1. GaGd$_3$O$_6$ [R3, rhombohedral]: MACE-MPA-0 (machine-learned potential) isotropic aggregate V$_S$ 2.488 km/s, Debye characteristic temperature from elastic data 345.4 K
2. hcp Co [P6$_3$/mmc, hexagonal]: r2SCAN meta-GGA calculated E$_{gap}$ 0.00 eV; vs measured: band gap 0 eV (a metal, no gap)
3. TiZr2Pt [Ama2]: r2SCAN+SOC V/N 18.7 Å3/atom
4. AlWMoTi$_3$ [I4/mmm, tetragonal]: r2SCAN meta-GGA D$_{calc}$ 7.768 g/cm3, average nearest-neighbor distance 2.712 Å, cell parameter a 4.565 Å, cell length c 18.48 Å, avg. distance from Mo to its 14 NNs 2.924 Å, avg. distance from W to its 14 NNs 2.924 Å
5. InCuPdHf [F$\bar{4}$3m, cubic]: HSE06 hybrid DFT (remark: doubtful: it includes the strain energy of another functional's geometry) E$_{form}$ -0.57 eV/atom
6. ZrYB$_4$ [P6/mmm, hexagonal]: HSE12 minimum optical phonon frequency ω$_{min}$ at the Γ point (imaginary modes negative) 201.2 1/cm
7. SnB [R3m, rhombohedral]: r2SCAN meta-GGA DOS within ~0.2 eV of E$_F$ 0.246 states/eV per atom, avg. Fermi velocity v$_F$ 10.97 10⁵ m/s, direction-averaged Drude plasma frequency 7.290 eV, basal-plane Drude plasma energy ħω_p 8.316 eV, free-carrier plasma energy in the c direction 4.596 eV, direction-averaged ρλ 11.71 10⁻¹⁶ Ω m²
8. scheelite SrWO4 [I41/a], +1.5% uniaxial strain along [110], other dimensions held: r2SCAN meta-GGA minimum optical phonon frequency ω$_{min}$ at the Γ point (imaginary modes negative) 76.50 1/cm, orientationally averaged electronic relative permittivity ε$_r$,∞ 3.312, static refractive index n(0) averaged over directions 1.820; vs measured: unstrained SrWO4 (I41/a): refractive index 1.8719 (at 589 nm, along c)
9. NiMoAs [P$\bar{6}$2m, hexagonal]: GGA-PBEsol V/N 13.2 Å3/atom
10. In2Al3As5 [I-4m2]: r2SCAN meta-GGA E$_{form}$ -0.52 eV/atom
11. IrNbTaV [F$\bar{4}$3m, cubic], lattice fixed to that of TiTaNbIr: r2SCAN meta-GGA average nearest-neighbor distance 2.758 Å, mean bond length between the V site and its 8 nearest neighbours 2.758 Å
12. NiLaO$_4$ [P$\bar{1}$, triclinic], under uniaxial strain of -1% in the [001] direction: HSE06 hybrid DFT magnetization M 0.17 Bohr magnetons per atom
13. SnGeSe4 [C2/m], +1.5% biaxial strain in the (100) plane: optB88-vdW V/N 25.7 Å3/atom
14. scheelite-type ZnCaF$_4$: HSE06 hybrid DFT (remark: doubtful: it includes the strain energy of another functional's geometry) E$_{form}$ -3.28 eV/atom
15. VHf$_2$CN$_2$ [Cm, monoclinic]: GGA-PBEsol V/N 11.0 Å3/atom
16. BiLaO$_2$Te [I4mm, tetragonal]: B3PW91 calculated E$_g$^dir 2.203 eV